With r²SCAN, we obtain for As substituting for Te (site 3 of 3) in a sheet of Al2TeSe (16.7% As) an electron affinity χ of 5.12 eV.
With r²SCAN, we obtain for monoclinic ordered Al0.75In0.25N (010) in Cm, #8 (6.4 Å thick) an electron affinity χ of 3.56 eV.
Calculations on a 2D sheet of monoclinic Bi5SbSeTe8 in Cm, #8 (2-layer) with PBE+D3 yield an electron affinity χ of 4.36 eV.
With PBE+D3(BJ), we obtain for monoclinic barium lanthanum chloride BaLa2Cl8 (100) in C2/m, #12 (12.6 Å thick) an electron affinity χ of 3.34 eV.
With PBE+D3(BJ), we obtain for a 2D sheet of monoclinic Hf2ZrS4Se2 in C2/m, #12 (1L) an electron affinity χ of 5.12 eV.
With r²SCAN, we obtain for orthorhombic Ta3N5 (001) (10.3 Å thick) an electron affinity χ of 3.43 eV.
With HSE06@PBE, we obtain for the (111) surface of CaCl2 in Fm-3m (11.5 Å film) an electron affinity χ of 1.83 eV.
Calculations on a (110)-oriented surface of cadmium telluride CdTe (11.5 Å thick) with GGA-PBE yield an electron affinity χ of 3.84 eV. Experiment gives CdTe (zinc blende, F-43m) an electron affinity of 4.28 eV (300 K).
Calculations on the (11-20) surface of ScAlN2 in P3m1 (6.7 Å film) with GGA-PBEsol yield an electron affinity χ of 2.19 eV.
With RPBE, we obtain for monoclinic hafnium selenide HfSe2 (001) in P2_1/c, #14 (13.2 Å thick) an electron affinity χ of 4.23 eV.
With HSE06@PBE, we obtain for trigonal ordered Cd0.75Zn0.25Se (11-20) in P3m1, #156 (6.3 Å thick) an electron affinity χ of 3.74 eV.
With MS2, we obtain for rock-salt RbCl (001) in Fm-3m, #225 (6.7 Å thick) an electron affinity χ of 0.88 eV. In experiments on RbCl (Fm-3m), the electron affinity is 0.5 eV (film, photoelectric yield with synchrotron radiation).
With GGA-PBE, we obtain for chalcopyrite CuInSe2 (110) in I-42d, #122 (8.2 Å thick) an electron affinity χ of 4.09 eV. Experimentally, CuInSe2 (I-42d) has an electron affinity of 4.58 eV.
Calculations on rhombohedral ordered Sc0.5In0.5N (11-20) in R-3m, #166 (6.5 Å thick) with r²SCAN yield an electron affinity χ of 4.17 eV.
Calculations on trigonal InAl2P2As (11-20) in P3m1, #156 (8.0 Å thick) with HSE06@PBE yield an electron affinity χ of 3.91 eV.
Calculations on rutile GeO2 (101) (7.3 Å thick) with PBEsol+D3(BJ) yield an electron affinity χ of 5.28 eV.